Formula  Symmetry  experiment  Functional  Crystal density [g/cm3]  Average nearest-neighbour interatomic distance [Å]  Cell parameter a [Å]  Lattice parameter c [Å]  Mean radius of the first coordination shell around the germanium site [Å]
Ge3 Ir1 La1  I4mm  a = 4.434 Å (single crystal, 300 K, single-crystal X-ray diffraction)  GGA-PBE  8.957  2.610  4.470  10.19  2.643